Simulation summary

Sc2Te3 [C2/m], (131) surface, ending in Sc2Te3 over Sc2Te3, from the bulk band edges
functional: r2SCAN+rVV10
ionisation energy: 4.86 eV

orthorhombic SrSnO3 [Pnma], (100) surface, ending in O over SrSnO, from the bulk band edges
functional: r²SCAN
ionisation energy: 6.84 eV
measured: SrSnO3 (Pnma): ionisation energy 8.024 eV (film, 11 nm, in situ UPS)

In3SbS6 [P21/m], (100) slab, terminated by 2 S over In, from the bulk band edges
functional: r2SCAN+rVV10
ionisation energy: 5.70 eV

yavapaiite-type BaZr(PO4)2, (001) slab, terminated by half a plane of Ba over O, from the bulk band edges
functional: r²SCAN
ionisation energy: 4.67 eV

BaGe7P12 [R-3], (02-21) slab, terminated by P over P, from the bulk band edges
functional: HSE
ionisation energy: 5.27 eV

Al2(CN2)3 [R-3c], (01-12) slab, terminated by N over C, from the bulk band edges
functional: r²SCAN
ionisation energy: 7.11 eV

C16H20CoN14S2 [P-1], (101) slab, terminated by S over H, half a plane of H4N2, 2 C, C2HN and H, from the bulk band edges
functional: r2SCAN+rVV10
ionisation energy: 5.16 eV

PtAu(SO4)2 [C2/m], (10-1) slab, terminated by O over 3 O, from the bulk band edges
functional: HSE
ionisation energy: 7.86 eV